Simulation summary

Rb2CuBr3Cl [No. 38], fixed Rb2AgBr3Cl cell; HSE06; net spin moment 0.1 μB per atom
MnPtO4 [No. 2]; TASK; net spin moment 0.0 μB per atom
CuNi2Co3 [No. 123], fixed PtNi2Co3 cell; OFR2; net spin moment 1.1 μB per atom
CdEr3N [Pm-3m]; r2SCAN; net spin moment 1.8 μB per atom
HfIrCoAl [No. 216]; TPSS; net spin moment 0.2 μB per atom
TiMnTe4 [P-3m1]; rVV10; net spin moment 0.5 μB per atom
AgMn2InTe4 [No. 121], (001) biaxial strain, ε∥ = +1.5%, ε⊥ = 0; HSE06; net spin moment 0.0 μB per atom
FeAu2Cu [No. 123]; r2SCAN; net spin moment 0.8 μB per atom
BaCoSiO6 [P312]; PBEsol (remark: not the ground state); net spin moment 0.3 μB per atom
NiPtF6 [No. 148]; r2SCAN; net spin moment 0.2 μB per atom; vs observed: saturation moment per atom = 0.136 μB (LiSbF6 type, 4.2 K, magnetization vs 1/H)
IrRh5Co4 [Cmmm]; r2SCAN (remark: not the ground state); net spin moment 1.4 μB per atom
MnCu2Ga [No. 123]; r2SCAN (remark: not the ground state); net spin moment 0.9 μB per atom
NbAgCo4 [No. 216]; HSEsol (remark: doubtful); net spin moment 1.0 μB per atom
La2YMoO6 [No. 1]; HSE06 (remark: not the ground state); net spin moment 0.3 μB per atom
hexagonal Mn3Ge, (11-20) in-plane biaxial strain of -1.2%; r2SCAN+rVV10; net spin moment 2.5 μB per atom; vs observed: unstrained Mn3Ge (D0_22, I4/mmm): saturation moment per atom = 0.23 μB (298 K, composition Mn3.4Ge)
Ba2LaRuO6 [No. 148], (0001) in-plane biaxial strain of -1.5%; HLE17 (remark: not the ground state); net spin moment 0.3 μB per atom
gadolinium orthogallate (GdGaO3) [No. 167]; LDA+U; net spin moment 1.4 μB per atom
Ca2ZrFeO6 [No. 225]; LDA+U; net spin moment 0.4 μB per atom
NiGaO3 [P63/mmc], +1% biaxial strain in the (11-20) plane; r2SCAN+SOC; net spin moment 0.2 μB per atom
TaVPt6 [No. 65]; PBEsol+SOC; net spin moment 0.1 μB per atom
Co2CrTe4 [No. 111]; r2SCAN+rVV10 (remark: not the ground state); net spin moment 0.8 μB per atom
NiMoF6 [No. 148]; r2SCAN+SOC; net spin moment 0.0 μB per atom
MnCdSe2 [No. 166], fixed MnHgSe2 cell; optPBE-vdW; net spin moment 0.7 μB per atom
Mg2CoO3 [P-3m1]; LDA; net spin moment 0.5 μB per atom
FeCu3C6N6 [No. 162]; r2SCAN; net spin moment 0.1 μB per atom
Nb2MoCo [No. 123], uniaxial [001] strain of +1.2%; HSE06; net spin moment 0.4 μB per atom
CoNiAg [No. 44], fixed CoNiCu cell; HSE06; net spin moment 1.0 μB per atom
MnRuPtAl [No. 216]; WC; net spin moment 1.0 μB per atom
CoNiAgAl [No. 25]; MS-B86bl; net spin moment 0.5 μB per atom
SrFeN [No. 129]; HSE06; net spin moment 1.0 μB per atom
NiAu [P4/nmm], at 8 GPa; HSE06 (remark: doubtful: the cell isn't fully relaxed); net spin moment 0.5 μB per atom
ThCr2Si2-type LaCo2P2 [No. 139], pressurized to 6 GPa; AM05 (remark: doubtful: it relaxed to a cell whose proportions differ from the given one's by over 8%); net spin moment 0.3 μB per atom; vs observed: LaCo2P2 (I4/mmm): net moment = 0.184 μB/atom (at 2 K, from Arrott plots of the magnetisation, on a single crystal)